DFT results

In experiments on RhSi (P21/c), the volume is 13.04 Å³/atom (diffraction).
Q: What does revPBE give for RhSi (space group P21/c)?
A: The volume per atom is 13.6 Å3/atom.

Measurements on YOs2 (P63/mmc) find a formation enthalpy of -74.4 kJ/mol (powder, direct synthesis calorimetry at 1473 K).
Task: estimate the r2SCAN+rVV10 result for C14 YOs2 (space group P63/mmc).
Answer: formation enthalpy -0.31 eV/atom

Q: What does PBE0 give for monoclinic NbInCa₂O₆ (space group P2₁/c)?
A: The high-frequency relative permittivity is 4.10.

Experiment gives CeO2 (Fm-3m) a volume of 13.18 Å³/atom (298 K, diffraction).
Task: estimate the LAK result for ceria (CeO₂).
Answer: volume per atom 13.8 Å3/atom

Experimentally, SrTe (Fm-3m) has a smallest direct gap of 3.6 eV (optical spectroscopy).
Task: estimate the HSE06+D3 result for rock-salt SrTe.
Answer: calculated minimum direct band gap 3.17 eV

In experiments on NaV2O5 (Pmmn), the electronic permittivity is 7.7 (single crystal, along b, 300 K, oscillator fit to infrared reflectivity).
Q: What does PBEsol+U give for NaV2O5 (space group Pmmn) (on the r2SCAN+rVV10 structure) (remark: on the structure from r²SCAN+rVV10)?
A: The high-frequency relative permittivity is 8.60.

In experiments on Al2SrO4 (P21), a = 8.447, b = 8.816, c = 5.163 Å (diffraction, on the paper's own axes).
Q: What does DFT-HSE06 give for monoclinic Al₂SrO₄ (space group P2₁)?
A: The unit cell dimension a is 5.163 Å, the unit cell dimension b is 8.828 Å, the c-axis lattice parameter is 8.466 Å and the lattice angle β is 93.55 deg.

Experimentally, Nb2MgBa3O9 (P-3m1) has a static permittivity of 32 (complex perovskite, ceramic, microwave frequency).
Q: What does HSE06+D3 give for 1:2 ordered perovskite Nb₂MgBa₃O₉?
A: The static εr is 32.6.

Task: estimate the G0W0@r2SCAN, plus r2SCAN's shift by spin-orbit coupling result for monoclinic Sn₂K₂S₅ (space group C2/c) (using the r2SCAN-rVV10 relaxed structure).
Answer: calculated minimum direct band gap 3.00 eV

Task: estimate the vdW-DF3-opt2 result for orthorhombic KYTe₂O₆ (space group Pnma).
Answer: formation enthalpy -2.03 eV/atom

Q: What does MS2 give for O3-VLiO₂ (remark: in its own antiferromagnetic order)?
A: The total magnetic moment per atom is 0.00 μB per atom.

Q: What does DFT-HSE06 give for tetragonal FeCuSe₂ (space group P-42m) (using the r²SCAN-relaxed structure)?
A: The calculated energy band gap is 1.55 eV.